Calculated properties

Crystal	Space group	Case	Method	Remark	Result	experiment
Ge2Te3	P-31m, #162	-	r2SCAN+D4	-	share of the heat-carrying phonons' scattering that is by four-phonon collisions at 300 K by the Boltzmann equation in r2SCAN 5.6 %; free path beyond which half of the heat is carried at 300 K by the Boltzmann equation in r2SCAN 31.1 nm	-
stillwellite-type BO5PPb	-	-	r2SCAN	-	shear modulus 50 GPa; Young's modulus 128 GPa	-
CuGaHg2Se4	I-42m, #121	temperature: 300	HSE06	-	lattice thermal conductivity along c at 300 K by the Boltzmann equation in HSE06 1.07 W/(m K)	-
MgP2Sn	I-42d, #122	-	derived from AMSET without the carriers' screening of phonons (r2SCAN's bands fitted to HSE06's, with spin-orbit coupling), and from the phonons' Boltzmann equation (r2SCAN)	-	peak figure of merit with holes at 600 K for the lattice scaled from 300 K 0.153	-
CrCuF6	R-3, #148	-	r2SCAN+U	-	magnetic moment 0.12 μB per atom	-
Mn2Se4Tl	P2/m, #10	-	r2SCAN	-	density 5.78 g/cm³; energy above competing phases 15 meV/atom; cohesive energy 3.33 eV/atom; states at Fermi level 0.42 per eV per atom	-
Ca2AlTaO6	P21/c	-	r2SCAN with the gap of HSE06, with independent particles	-	highest principal long-wave refractive index 1.97; energy of the single oscillator that stands for its dispersion 9.9 eV	-
BaCuS3Y	Cmcm, #63	-	r2SCAN+rVV10	-	magnetic moment 0.00 μB per atom	-
Cu4O17W5	P-1, #2	-	HSE06	-	calculated band gap 2.34 eV	-
(2 1 0) CsCl-type FeTi surface	-	no spin	r2SCAN	-	work function 3.95 eV	-
S4SnSr2	Pnma, #62	-	HSE06	-	formation energy -1.57 eV per atom	-
NaCa2OsO6	P21/c	-	r2SCAN	the magnetic order is undecided	largest atomic moment 0.42 μB; magnetisation 0.09 T; size of the spin polarisation at Fermi level 100 %; lead of parallel spins over the best other order 3 meV per magnetic atom	-
Ruddlesden-Popper Ba2SnO4	I4/mmm	-	r2SCANh	without LO-TO splitting	highest zone-center phonon 617 cm⁻¹	-
BaCdOTe	P63mc, #186	-	a model fitted to full electron-phonon transport (PBEsol, on bands fitted to HSE06's, with spin-orbit coupling)	-	best power factor with holes, as a mean over directions, by a model fitted to full matrix elements 3.9 μW/(cm K²); best power factor with electrons, as a mean over directions, by a model fitted to full matrix elements 2.9 μW/(cm K²)	-
As2CdGeK	P-1, #2	-	r2SCAN+rVV10	-	formation energy -0.39 eV per atom	-
MgMoSe4Ti	Cm, #8	-	r2SCAN	the magnetic order is undecided	largest atomic moment 0.13 μB; magnetisation 0.02 T; size of the spin polarisation at Fermi level 16 %; lead of parallel spins over the best other order 0.0 meV per magnetic atom	-
LaPdO3	Pnma	-	r2SCAN+rVV10	-	formation energy -2.21 eV per atom	-
Gd2InSbO7	Imma	-	r2SCAN	-	largest atomic moment 6.87 μB; magnetisation 0.00 T; lead of parallel spins over the best other order -2 meV per magnetic atom	-
Ba2CaCoF14Nb2	C2/c, #15	-	r2SCAN+U	-	bulk modulus 56 GPa	-
BaO6W2	C2/m, #12	-	r2SCAN+U	-	shear modulus 32 GPa; Young's modulus 87 GPa	-
Ca2Co4Ge3P	P4mm	-	r2SCAN+rVV10	-	bulk modulus 107 GPa	-
TaTe3	Cmcm, #63	-	r2SCAN+rVV10	-	shear modulus 27 GPa; Young's modulus 67 GPa	-
(0001) AlCo3Mn2 surface	P-3m1, #164	-	r2SCAN	-	surface energy 2.73 J/m²	-
defect chalcopyrite Al2CdSe4	-	-	HSE06	-	complexity factor of the holes in HSE06 2.1; hole mass in HSE06, in the lightest direction 1.31 mₑ; hole mass in HSE06, in the heaviest direction 1.38 mₑ; least vertical distance from the holes' band to the next, near its edge, in HSE06 0.02 eV; assured complexity factor of the holes in HSE06 1.9; assured density-of-states mass of the holes in HSE06 1.94 mₑ	-
C2GaV3	P63/mmc, #194	-	r2SCAN with the coupling to phonons	-	Sommerfeld coefficient γ in r2SCAN, with any correction for spin-orbit coupling 11.64 mJ/(mol K²)	-
(10-14) CdGdSn surface	P63/mmc, #194	-	r2SCAN	-	surface energy 0.92 J/m²	-
Cu2Mn3TiS8	R-3m	-	r2SCAN	-	bulk modulus 88 GPa	-
AgInSe3Zn	C2221, #20	-	r2SCAN+rVV10	-	density 5.63 g/cm³; energy above competing phases 15 meV/atom; cohesive energy 3.18 eV/atom	-
SrPrAl3O7	Cmm2	(331) surface	r2SCAN	-	surface energy 1.54 J/m²	-
(1 1 0) Cu2MnSn surface	Fm-3m, #225	-	r2SCAN	-	surface energy 0.96 J/m²	-
L21 AlCo2Nb	-	-	r2SCAN	-	formation energy -0.46 eV per atom	-
PtSe2	P-3m1, #164	temperature: 300	Boltzmann equation in r2SCAN+rVV10	without scattering by electrons	mean lattice thermal conductivity in r2SCAN at 300 K 36.97 W/(m K); lattice thermal conductivity in its worst direction at 300 K by the Boltzmann equation in r2SCAN 2.98 W/(m K); ratio of the best direction's lattice thermal conductivity to the worst's at 300 K by the Boltzmann equation in r2SCAN 18.10	thermal conductivity = 4.6 W/(m K) (give or take 0.7, along c, at room temperature, by frequency-domain thermoreflectance, on a bulk crystal)